We ran LDA on the (010) orthorhombic PdSn surface (8.0 Å film) and found that its work function is 4.45 eV.
When a sheet of HfSnS2Se2 [Pm] (1 layer) is calculated with LDA, the work function is 6.04 eV.
We ran r2SCAN on the (101̄0) NbC surface [P6₃/mmc] (5.4 Å film) and found that its work function is 3.81 eV. In experiments on NbC (Fm-3m), the work function is 4.1 eV.
When the (010) surface of AuCuSn2 [Imm2] (15.7 Å film) is calculated with PBEsol, the work function is 4.53 eV.
We ran vdW-DF-cx on the (001) fcc Co surface (19.3 Å film) and found that its work function is 4.46 eV. In the lab, Co (fcc, Fm-3m) shows a work function of 5 eV.
We ran PBE on the (11-20) surface of Si2CGe [P3m1] (8.7 Å film) and found that its work function is 4.45 eV.
When the (100) surface of W2MoSi6 [C2/m] (17.6 Å film) is calculated with LDA, the work function is 4.87 eV.
When the (0001) YGa₃ surface [P6₃/mmc] (9.0 Å film) is calculated with PBEsol, the work function is 3.69 eV.